First-principles data

r2SCAN0 predicts that Zr7RhSr8O24 (space group P-1) has a cell volume per atom of 13.4 A^3/atom.

HSEsol predicts that K7Ca8Bi8ZnCl48 (space group P1) has a cell volume per atom of 31.6 A^3/atom.

r²SCAN gives Pt5GaSi (space group P4/mmm) a cell volume per atom of 15.2 A^3/atom.

r²SCAN predicts that Mg2BaO3 (space group Cmc21) (spin-unpolarized) has a cell volume per atom of 15.1 A^3/atom.

r²SCAN predicts that GaCuY (space group Pnma) has a cell volume per atom of 18.8 A^3/atom.

r2SCAN+rVV10 gives AuLiS (space group Fddd) a cell volume per atom of 18.6 A^3/atom. As measured, it has a volume of 18.69 Å³/atom (153 K, diffraction).

r2SCAN+D4 gives ThTbC (space group R3m) a cell volume per atom of 23.9 A^3/atom.

r²SCAN predicts that Cd2OSe (space group I-42d) has a cell volume per atom of 21.6 A^3/atom.

r²SCAN predicts that Pd32P (space group Pm-3m) (spin-unpolarized) has a cell volume per atom of 15.0 A^3/atom.

r2SCAN+rVV10 gives Ge4SiSe6 (space group Cc) a cell volume per atom of 27.4 A^3/atom.

r²SCAN gives Zn2AuZr (space group Cmcm) a cell volume per atom of 16.9 A^3/atom.

r²SCAN gives BaPd3Cu2 (space group P6/mmm) a cell volume per atom of 18.1 A^3/atom.

r²SCAN predicts that Al8Cu4Hf (space group I4/mmm) has a cell volume per atom of 14.4 A^3/atom.

r²SCAN predicts that GaY (space group Pm-3m) has a cell volume per atom of 22.7 A^3/atom. When GaY (Cmcm) is measured, the volume is 23.79 Å³/atom (diffraction).

r²SCAN predicts that Mn6FeZnN2 (space group P4/mmm) has a cell volume per atom of 12.2 A^3/atom.

r²SCAN predicts that Fe2PrGe2 (space group I4/mmm) has a cell volume per atom of 17.8 A^3/atom. Experiment gives it a volume of 17.34 Å³/atom (diffraction).

r²SCAN predicts that MgLaSi (space group Pnma) has a cell volume per atom of 24.4 A^3/atom.

r2SCAN+U gives TaMn7Ba24O40 (space group I-4m2) a cell volume per atom of 17.5 A^3/atom.

r²SCAN predicts that Ni2Y5Te2 (space group Cmcm) has a cell volume per atom of 25.1 A^3/atom.

r²SCAN predicts that dithallium selenide (Tl2Se) (space group P-3m1) (spin-unpolarized) has a cell volume per atom of 33.3 A^3/atom.

r2SCAN+rVV10 gives In3ZnBa2 (space group Cm) a cell volume per atom of 30.2 A^3/atom.

r2SCAN+U predicts that NiCu8Sr7O16 (space group Cm) has a cell volume per atom of 12.9 A^3/atom.

r2SCAN+rVV10 gives RbNa5As2 (space group P3m1) a cell volume per atom of 28.0 A^3/atom.

r²SCAN predicts that LiSr2Ga7 (space group C222) has a cell volume per atom of 20.7 A^3/atom.

r2SCAN+U predicts that MgFeP4O12 (space group C2/c) has a cell volume per atom of 12.0 A^3/atom.

r²SCAN predicts that Rh7Ru5 (space group Cmmm) has a cell volume per atom of 13.6 A^3/atom.

r²SCAN gives Hf2NbAl (space group Cmcm) a cell volume per atom of 19.2 A^3/atom.

HSE06 predicts that Sn4Se3S (space group R3m) has a cell volume per atom of 28.4 A^3/atom.

r²SCAN predicts that Pd5Ni (space group P4/mmm) has a cell volume per atom of 14.3 A^3/atom.

r²SCAN gives Mo12Zn7Cu8O48 (space group P1) a cell volume per atom of 12.6 A^3/atom.

r²SCAN predicts that Mo24W7Sc (space group Fm-3m) has a cell volume per atom of 15.8 A^3/atom.

r2SCAN+D4 gives orthorhombic tungsten(IV) telluride a cell volume per atom of 26.6 A^3/atom.